Calculated properties

crystal, space group, case, measured, method, result
Pb2MoO5, "C2/m, #12", -, "volume = 17.19 Å³/atom (293 K, diffraction)", PBEsol, average volume per atom 17.1 Å^3/atom
Fe3V2CrO8, "R-3m, #166", -, -, r2SCAN, magnetization M 1.35 Bohr magnetons per atom
BaSrTi2O6, "Pmm2, #25", at 6 GPa, -, PBEsol, average volume per atom 11.8 Å^3/atom
MgZn3O4, "P3m1, #156", under biaxial strain of -0.8% in the (0001) plane, -, rigid-ion Morse (force field), strain energy per atom 0.845 meV per atom; average of the two in-plane principal stresses (tension taken as positive) -1.460 GPa